Fe3Ni2 (C2/m, #12); DFT (PBEsol); cell length a 11.49 Å; b lattice parameter 3.971 Å; unit-cell parameter c 2.421 Å; density 8.680 g/cm3; average distance from each atom to its closest neighbor 2.400 Å; interaxial angle β in the conventional cell 99.23 °
TaVSe2Te2 (P-6m2, #187), lattice fixed to that of TaNbSe2Te2; LDA (VWN); density of states within about 0.2 eV of the Fermi energy 1.025 states/eV per atom; degree of spin polarisation around E_F -21.24 %; maximum atom-resolved spin moment 0.616 μ_B
TiZr2Al (R-3m, #166), [11-20] axis strained uniaxially by +1.6%; DFT (PBE); magnetic moment per atom 0.00 μ_B/atom
W6Cr7 (R-3m); TPSS (remark: doubtful: it includes the strain energy of another functional's geometry); ΔH_f 0.09 eV atom⁻¹
AgO (P42/mmc, #131), (001) biaxial strain, ε = -1.6%; DFT (r2SCAN); atomic volume 14.3 Å³ per atom; vs experiment: unstrained AgO (C2/c): volume 13.33 Å³/atom (diffraction)
HfTa4C2N3 (R3m, #160), at p = 8 GPa; DFT (PBE); atomic volume 11.0 Å³ per atom
B2 YZn, (111) biaxial strain, ε = +2%; DFT (PBEsol); lowest optical-branch frequency at the BZ center (negative for an imaginary mode) 132.6 cm^-1
InSbSeTe2 (R3m); PBE+D3(BJ); ΔH_f -0.25 eV atom⁻¹
YScAl2N4 (Pmm2, #25), [100] axis strained uniaxially by -3%; DFT (PBEsol); computed band gap E_g 0.63 eV
PtMoSe2Te2 (P-6m2, #187); r2SCAN+rVV10; computed band gap E_g 0.00 eV
Ga5AlN6 (Cm, #8), (001) biaxial strain, ε = -0.8%; DFT (PBEsol); atomic volume 11.1 Å³ per atom
Sc2TaVO8 (I-4), +1.5% biaxial strain in the (001) plane; PBE0+D3(BJ)-ATM; computed minimum direct band gap 4.804 eV
WMoO6 (Amm2, #38), shear strain of +3.38% between the [010] and [001] directions; r2SCAN+rVV10 (remark: doubtful); hole effective mass m_h* harmonically averaged over directions 1.545 m_e
W2Se3Te (P3m1, #156), P3m1 ordering, 20% unlike pairs; PET-OMat-S+D3(BJ) (machine-learned potential); atomic volume 21.0 Å³ per atom
Mo2VReS8 (P-6m2, #187); PBE+D3(BJ) (remark: doubtful); degree of spin polarisation around E_F 4.40 %
TiSnO4 (Pnc2), -0.8% uniaxial strain along [010]; GLLB-SC; computed minimum direct band gap 5.109 eV
Ge3Sb4 (Fd-3m, #227); optB88-vdW (remark: without LO-TO splitting); maximum zone-center phonon frequency (no LO-TO splitting) 166 cm^-1
ZrNbSe2Te2 (P2/m); DFT (PBEsol); ΔH_f -0.84 eV atom⁻¹
In4PAsSb2 (R3m), -1.5% biaxial strain in the (0001) plane; DFT (r2SCAN) (remark: doubtful); density of states within about 0.2 eV of the Fermi energy 0.029 states/eV per atom
hexagonal La2O3 (P-3m1), +0.75% uniaxial strain along [1-100]; MACE-MPA-0 (machine-learned potential) (remark: without LO-TO splitting); maximum zone-center phonon frequency (no LO-TO splitting) 408 cm^-1; vs experiment: unstrained La2O3 (P-3m1): highest zone-centre phonon 408 cm⁻¹ (single crystal, Raman spectroscopy)
Au5Ag (P2/m), +2.4% biaxial strain in the (001) plane, other dimensions held; PET-OMAD-S (machine-learned potential); strain-induced change in total energy 18.29 meV/atom; ⟨σ_∥⟩ (tension positive) 6.779 GPa
WMoSe4 (P-6m2, #187); DFT (PBEsol); computed band gap E_g 0.86 eV; vs experiment: Mo0.5W0.5Se2 (monolayer, P63/mmc): optical gap 1.65 eV (monolayer, 12 K, photoluminescence)
CoNi3Si8 (Pmmm, #47), shear strain of +2.25% between the [001] and [100] directions; DFT-LDA (remark: doubtful: the result may have an error that comes from the set-up or the analysis); maximum first-shell bond length around silicon 2.687 Å
Li4Mn3NiO8 (R-3m, #166); DFT (PBEsol) (remark: not the ground state; doubtful); density of states within about 0.4 eV of the Fermi energy 0.293 states/eV per atom; degree of spin polarisation around E_F -91.53 %